DFT results

r2SCAN meta-GGA predicts that TiTaNb2Co8 [R3m] (+3% biaxial strain in the (0001) plane) has an ε_⊥ (normal to the (0001) plane) of -1.965 %.
r2SCAN meta-GGA gives GaCr3O [Pm-3m, cubic] a volume of 11.1 A^3/atom.
DFT-LDA gives Mg2SrAs2 [P-3m1, trigonal] a volume of 23.9 A^3/atom.
GGA-PBE gives FeRuBi2O6 [R3, rhombohedral] (remark: not the ground state; doubtful) a spin polarization P close to the Fermi level of 35.58 %.
In experiments on Al (Fm-3m), the volume is 16.41 Å³/atom (diffraction). GGA-PBEsol gives Al [Fm-3m] a volume of 16.2 A^3/atom.
r2SCAN meta-GGA gives WHf2C3 [I4/mmm, tetragonal] a volume of 11.6 A^3/atom.
r2SCAN meta-GGA gives Sn2SiGeO8 [Cmmm] a calculated lowest direct bandgap of 2.156 eV.
GFN1-xTB (tight binding) gives SnGe4Si [P3m1] (-1.5% biaxial strain in the (11-20) plane) a volume of 24.7 A^3/atom.
GGA-PBE predicts that Sr3Ba3Na2 [R3m, rhombohedral] has a ρ of 2.691 g cm⁻³, a ⟨d_NN⟩ of 4.132 Å, an a-axis length of 6.799 Å, a unit cell dimension c of 33.33 Å and an average nearest-neighbor distance at the 8-coordinate Na site of 4.164 Å.
GGA-PBE gives ZnRhY2 [P4/mmm, tetragonal] (under biaxial strain of +3% in the (001) plane) (remark: without LO-TO splitting) a top zone-centre optical mode of 186 cm⁻¹.
GGA-PBE predicts that Ni2AuAg [C2/m] (no spin) has an a-axis length of 8.833 Å, a length of lattice vector b of 2.767 Å, a unit cell dimension c of 4.817 Å, a ρ of 12.10 g cm⁻³ and a ⟨d_NN⟩ of 2.686 Å.
rev-vdW-DF2 predicts that Pd2Se3S [P2_1, monoclinic] (under biaxial strain of -1% in the (001) plane) has a density of electronic states g(E) within roughly 0.4 eV on either side of the Fermi level of 0.166 states/eV per atom, a strain energy E_s of 1.099 meV/atom and a mean in-plane stress (negative in compression) of -0.986 GPa.